{"formula": "BeCdSe₂", "sg": "Pna2₁", "xc": "r2SCAN+rVV10", "V/N [Å³/atom]": 22.0}
{"formula": "B₁₁BeLiMgSi₂", "sg": "Cmc2₁", "xc": "r2SCAN", "V/N [Å³/atom]": 9.3}
{"formula": "Ca₇Cr₇O₃₂SiY", "sg": "I222", "xc": "r2SCAN+U", "V/N [Å³/atom]": 13.5}
{"formula": "F₆NSb₃", "sg": "R3", "xc": "r2SCAN+rVV10", "V/N [Å³/atom]": 18.4}
{"formula": "Pt₃Si", "sg": "P4/nmm", "xc": "PBEsol", "V/N [Å³/atom]": 15.2}
{"formula": "Mn₄Sb₂Si", "sg": "I4/mcm", "xc": "r2SCAN", "V/N [Å³/atom]": 17.6}
{"formula": "Ca₃O₁₀Si₂U", "sg": "C2/m", "xc": "HSE06", "V/N [Å³/atom]": 13.0}
{"formula": "Ge₂SmTh", "sg": "Cmcm", "xc": "PBEsol", "V/N [Å³/atom]": 25.4}
{"formula": "Cu₂Nb₄O₁₁", "sg": "P1", "xc": "r2SCAN", "V/N [Å³/atom]": 12.4}
{"formula": "Ba₁₆Hf₈S₃₅", "sg": "C2", "xc": "r2SCAN+rVV10", "V/N [Å³/atom]": 27.1}
{"formula": "AsCu₂SbTe₂", "sg": "Pmn2₁", "xc": "r2SCAN", "V/N [Å³/atom]": 26.5}
{"formula": "AlSi₁₁Y₁₆", "sg": "P4̄", "xc": "r2SCAN", "V/N [Å³/atom]": 24.5}
{"formula": "PbS₄SnTa₂", "sg": "R3m", "xc": "r2SCAN+rVV10", "V/N [Å³/atom]": 21.4}
{"formula": "Rb2Sc12Ge3S12", "sg": "C2/m", "xc": "r2SCAN", "V/N [Å³/atom]": 21.7}
{"formula": "K3MoO5", "sg": "P-3m1", "xc": "r2SCAN+U", "V/N [Å³/atom]": 19.6}
{"formula": "O₄₈Sn₁₅TeTi₈", "sg": "P1", "xc": "HSE06", "V/N [Å³/atom]": 11.6}
{"formula": "CaCu₁₂Se₂₄Si₆Sr₅", "sg": "C2", "xc": "LDA", "V/N [Å³/atom]": 21.7}
{"formula": "PbMgGeS4", "sg": "I-4", "xc": "r2SCAN", "V/N [Å³/atom]": 23.9}
{"formula": "SrSi4O9", "sg": "Ama2", "xc": "HSE06", "V/N [Å³/atom]": 14.4}
{"formula": "CaO₁₂S₃Sn", "sg": "R3c", "xc": "r2SCANh", "V/N [Å³/atom]": 15.1}
{"formula": "AlFe₂Ni₃", "sg": "Cmcm", "xc": "r2SCAN", "V/N [Å³/atom]": 11.4}
{"formula": "BPd₃", "sg": "Pnma", "xc": "r2SCAN", "V/N [Å³/atom]": 12.7, "lab value": "volume 12.49 Å³/atom (diffraction)"}
{"formula": "Ca₃ORu", "sg": "Pm3̄m", "xc": "r2SCAN", "V/N [Å³/atom]": 20.5}
{"formula": "AlCoFe₆Zr₄", "sg": "P3̄m1", "xc": "r2SCAN", "V/N [Å³/atom]": 15.0}